DFT results

In4As2PSb (I-4), +2% biaxial strain in the (001) plane, other dimensions held | GGA-PBEsol (remark: without LO-TO splitting) | highest zone-center phonon 276 cm-1
AlGaInP3 (P3m1) | GGA-PBEsol (remark: without LO-TO splitting) | highest zone-center phonon 436 cm-1
InO4P (I-4) | SG4 (remark: without LO-TO splitting) | highest zone-center phonon 1015 cm-1
LiSTe2 (Cm) | GGA-PBEsol (remark: without LO-TO splitting) | highest zone-center phonon 396 cm-1
Cu4S3Se3Zr2 (Cm), -4.5% biaxial strain in (001), no Poisson relaxation | r²SCAN (remark: without LO-TO splitting) | highest zone-center phonon 366 cm-1
Hf3SSe2Te3 (P1) | r2SCAN+D3(BJ) (remark: without LO-TO splitting) | highest zone-center phonon 281 cm-1
Bi2GeO5 (Cmc21), +1.5% biaxial strain in the (100) plane | GGA-PBEsol (remark: without LO-TO splitting) | highest zone-center phonon 801 cm-1
Se2Si (P6_322) | N12 (remark: without LO-TO splitting) | highest zone-center phonon 440 cm-1 [measured: Se2Si (bulk chain structure of edge-sharing tetrahedra, Ibam): highest zone-centre phonon = 515 cm⁻¹ (Raman)]
Hf2SSe5Zr (Cm), +2% biaxial strain in (001), no Poisson relaxation | rVV10 (remark: without LO-TO splitting) | highest zone-center phonon 267 cm-1
CeMgSn (I4/mmm), (100) biaxial strain, ε = +1% | PET-OMat-S (machine-learned potential) (remark: without LO-TO splitting) | highest zone-center phonon 212 cm-1
InGaB2Sb4 (Amm2) | r²SCAN (remark: without LO-TO splitting) | highest zone-center phonon 514 cm-1
Ni2Si3 (P63/mmc), on the lattice of Pt2Si3 | r²SCAN (remark: without LO-TO splitting) | highest zone-center phonon 263 cm-1